Simulation summary

Calculations on orthorhombic AlAgCu (Imma, #74) (using the MgAgCu cell parameters) with r²SCAN yield a DOS near E_F (about ±0.2 eV) of 0.271 states/eV per atom.
With GFN1-xTB (tight binding), we obtain for monoclinic ZrMoS4 (P2/m, #10) (P = 2 GPa) (remark: doubtful: it relaxed to a cell whose proportions differ from the given one's by over 8%) a DOS near E_F (about ±0.2 eV) of 1.057 states/eV per atom.
Calculations on tetragonal ordered Rh3Ge0.5Si0.5 (P4/mmm, #123) with r2SCAN+rVV10 yield a DOS near E_F (about ±0.2 eV) of 1.055 states/eV per atom.
Calculations on tetragonal Sc2V2NiCu (P4/mmm, #123) with GGA-PBEsol yield a DOS near E_F (about ±0.2 eV) of 0.912 states/eV per atom.
With LAK, we obtain for monoclinic PtAgCu2 (P2/m, #10) (+2% isotropic strain within the (001) plane) a DOS near E_F (about ±0.2 eV) of 0.290 states/eV per atom and a Fermi-surface average of v_F of 8.507 10⁵ m/s.
Calculations on B2 ZrRh with DFT-LDA yield a DOS near E_F (about ±0.2 eV) of 0.964 states/eV per atom and a Fermi-surface average of v_F of 5.426 10⁵ m/s.
With GGA-PBEsol, we obtain for CaCu5-type LaCo5 (P6/mmm, #191) ((11-20)-plane biaxial strain: +2.4%, cell clamped out of plane) a DOS near E_F (about ±0.2 eV) of 1.600 states/eV per atom, a spin polarization P close to the Fermi level of -80.39 %, a max. atomic spin moment m_s of 1.498 μ_B and an average of the two in-plane principal stresses (tension taken as positive) of 6.888 GPa. Experimentally, unstrained LaCo5 (P6/mmm) has an ordered moment of 1.6 μB (for Co, 293 K, time-of-flight neutron powder diffraction).
With DFT-LDA, we obtain for monoclinic PtPdNi2Si4 (Pm, #6) (+2% isotropic strain within the (010) plane) a DOS near E_F (about ±0.2 eV) of 0.333 states/eV per atom, a strain energy of 6.568 meV per atom and an average of the two in-plane principal stresses (tension taken as positive) of 4.096 GPa.